Calculated properties

EV93 gives La3Ta2N5O2 [I4/mmm] a calculated minimum vertical band gap of 0.728 eV.

B3LYP gives tetragonal rutile SnO2 ((100) biaxial strain, ε = +1.5%) a calculated minimum vertical band gap of 2.998 eV. In the lab, unstrained SnO2 (P42/mnm) shows a band gap of 3.3 eV (powder, diffuse-reflectance absorption edge).

DFT-HSE06 predicts that Na2BeGeP2 [P3m1] has a calculated minimum vertical band gap of 2.374 eV.

HISS gives C7H3IN4 [P2_1] (at a pressure of 3 GPa) a calculated minimum vertical band gap of 3.680 eV and a hole eff. mass (directional harmonic avg.) of 1.235 m_0.

M06-2X predicts that 2H-ScCuO2 (+0.75% uniaxial deformation along [0001]) (remark: doubtful: the step to a band edge, which was taken from another method's bands, may not hold here) has a calculated minimum vertical band gap of 7.069 eV. In the lab, unstrained ScCuO2 (3-layer polytype, R-3m) shows an optical gap of 3.88 eV (powder, UV-vis absorption spectra).

DFT-HSE06 predicts that Sr2Bi2O2S3 [C2/m] has a calculated minimum vertical band gap of 2.191 eV.

DFT (LDA) gives Cd2HgS2Te [Cm] (remark: doubtful: the gap is so narrow that the bands may be crossed or inverted) a calculated minimum vertical band gap of 0.120 eV.

DFT-r2SCAN predicts that Lu2SnTe [I-42d] has a calculated minimum vertical band gap of 0.598 eV.

GLLB-SC predicts that PbBPO5 [P3_121] has a calculated minimum vertical band gap of 7.681 eV.

DFT-PBEsol predicts that PbWO4 [I4_1/amd] has a calculated minimum vertical band gap of 3.454 eV. As measured, PbWO4 (I41/a) has a band gap of 4.7 eV (thermoluminescence and photocurrent).

DD-PBE0 gives orthorhombic PbZrO3 (biaxially strained by +3% in the (001) plane, cell otherwise fixed) a calculated minimum vertical band gap of 4.250 eV.

HSE06+D3 predicts that Sn2As2Se5 [P-3m1] (+1.5% shear strain between [1-100] and [0001]) has a calculated minimum vertical band gap of 0.570 eV, a strain energy Es of 0.250 meV/atom and a shear stress component of 0.225 GPa.

r²SCAN+rVV10 predicts that CsTaBr6 [C2/m] has a calculated minimum vertical band gap of 2.374 eV.

DD-RSH-CAM gives rock-salt GaN [Fm-3m] (biaxially strained by +1.5% in the (110) plane, cell otherwise fixed) a calculated minimum vertical band gap of 3.769 eV. Measurements on unstrained GaN (wurtzite, P63mc) find a band gap of 3.51 eV (2 K).

HSE06+D3(BJ) gives C10H24P2O4 [C2/m] (at a pressure of 2 GPa) a calculated minimum vertical band gap of 5.040 eV.

HLE17 gives As2S2Se [R3m] ((0001) biaxial strain, ε = -1%) a calculated minimum vertical band gap of 1.247 eV.

DFT-HSE06 gives K2CaPbI6 [Fm-3m] a calculated minimum vertical band gap of 3.889 eV and a hole eff. mass (directional harmonic avg.) of 1.080 m_0.

MN15 gives tetragonal BaTiO3 [P4mm] (applied [100]–[001] shear of +1.8%) a calculated minimum vertical band gap of 5.649 eV and a median energy of optical transitions of 10.74 eV. In the lab, unstrained BaTiO3 (tetragonal, P4mm) shows a smallest direct gap of 3.05 eV (single crystal, 298 K, from k^2 extrapolation, optical absorption edge).

MN12-SX predicts that LaAuO2 [Pnnm] ((010) biaxial strain, ε = +0.5%) has a calculated minimum vertical band gap of 3.487 eV.

HSE06+D3(BJ) predicts that C4N4O4Ge [P2_1/c] (lattice parameters set to C4N4O4Si values) has a calculated minimum vertical band gap of 6.922 eV.

DFT-HSE06 predicts that a 2D sheet of Mo2S2SeTe has a calculated minimum vertical band gap of 1.911 eV.

DFT-PBEsol predicts that K3MgZn2P3O12 [C2] has a calculated minimum vertical band gap of 4.345 eV.

revM11 gives InGaAl4Bi2Sb4 [Cm] a calculated minimum vertical band gap of 4.430 eV.

evGW@r²SCAN gives GeH3BCl5AsSi [P2_1/m] (at a pressure of 1 GPa) a calculated minimum vertical band gap of 5.361 eV.